DFT results

Crystal  measured  Method  Mean atomic volume [A^3/atom]
palladium (Pd)  volume 14.71 Å³/atom (diffraction)  r2SCAN  15.0